Simulation summary

crystal & space group & system & functional & remark & result & expt. \\
\hline
C5N4 & R3c & - & r2SCAN+D4 & - & formation energy 0.68 eV atom⁻¹ & - \\
Ba3NiRu2Ir3As6 & F222 & -1.2% biaxial strain in the (100) plane & SOGGA & - & calculated Eg 0.00 eV & - \\
C11b Cr2Al & I4/mmm & +1.5% uniaxial strain along [001] & GGA-PBEsol & - & volume 12.3 A^3/atom & - \\
scheelite-type CaMoO4 & - & at 8 GPa & HSE06 & - & calculated minimum direct band gap 4.999 eV & CaMoO4 (I41/a) at ambient pressure: band gap 3.87 eV (powder, optical band gap) \\
magnesium zirconium nitride (MgZrN2) & I4_1/amd & - & GGA-PBEsol & - & cell parameter a 4.442 angstrom; unit-cell edge length c 9.149 angstrom; volumetric mass density 5.282 g cm⁻³; mean NN distance 2.207 angstrom & - \\
α-WCl6 & - & at 4.5 GPa & vdW-DF-C09 & - & volume 20.4 A^3/atom & WCl6 (R-3) at ambient pressure: volume 25.50 Å³/atom (diffraction) \\
HfNbCGe & P-3m1 & - & GGA-PBEsol & - & electronic DOS in a window of about ±0.2 eV centered on the Fermi energy 0.362 states/eV per atom & - \\
C8H2I4O4 & C2/m & - & rVV10 & without LO-TO splitting & highest-frequency Γ mode without LO–TO splitting 2721 cm^-1 & - \\
Ba2TlSbO6 & P4/mmm & P4/mmm order with 67% unlike pairs & r²SCAN & - & electronic DOS in a window of about ±0.4 eV centered on the Fermi energy 0.068 states/eV per atom; ΔE vs. Fm-3m order 13.82 meV atom⁻¹ & - \\
strontium bismuth selenide (Sr3Bi2Se6) & R-3m & +2.4% uniaxial strain along [1-100], other dimensions held & rev-vdW-DF2 & - & hole effective mass (harmonic mean over directions) 0.622 m_e; strain energy Es 3.964 meV atom⁻¹; uniaxial tensile stress (negative in compression) 1.796 GPa & - \\
Mg2Sn2S3Se & R-3m & - & PET-OMat-S (machine-learned potential) & - & volume 22.0 A^3/atom & - \\
zinc nickel oxide (ZnNiO2) & R3m & spins up-down-up-down & GGA-PBEsol & doubtful & ΔE with respect to the FM-start solution 99.48 meV per Ni atom & - \\
Co-Rh-Al compound Co2Rh3Al3 & P4/mmm & - & HSE06 & - & electronic DOS in a window of about ±0.2 eV centered on the Fermi energy 0.221 states/eV per atom; spin polarization near the Fermi level -33.13 %; maximum local spin moment 1.979 Bohr magnetons & - \\
gold manganese antimonide (Au5Mn2Sb) & I4/mmm & - & vdW-DF-cx & - & total magnetic moment per atom 0.00 μB/atom & - \\
Ti-Co-Cu compound Ti4CoCu & P4/mmm & +1% biaxial strain in the (110) plane & PBEsol+DMFT & - & long-time d-shell moment in the paramagnet (maximum over sites) 0.313 Bohr magnetons; largest instantaneous d-shell magnetic moment 1.675 Bohr magnetons; QP mass enhancement 1.332 & - \\
NaCaIrH6 & P4/nmm & +1.6% biaxial strain in the (001) plane, other dimensions held & LDA & - & conduction-band effective mass 0.53 m_e & - \\